Calculated properties

We ran GGA-PBEsol on ScTaMnCo (P4mm, No. 99) and found that its net magnetic moment μ is 0.0 Bohr magnetons per atom.
When L10 NiFe is calculated with GGA-PBEsol, the unit-cell parameter a is 2.467 angstrom, the c is 3.534 angstrom, the D_calc is 8.842 g/cm^3, the mean distance to the closest neighbouring atom is 2.467 angstrom, the shortest center-to-vertex distance in the Ni coordination polyhedron is 2.467 angstrom and the maximum distance from Ni to its first-shell neighbors is 2.483 angstrom. In experiments on NiFe (P4/mmm), a = 2.533, c = 3.582 Å (diffraction). In experiments on NiFe (tetrataenite, P4/mmm), the density is 8.275 g/cm³ (calculated from cell).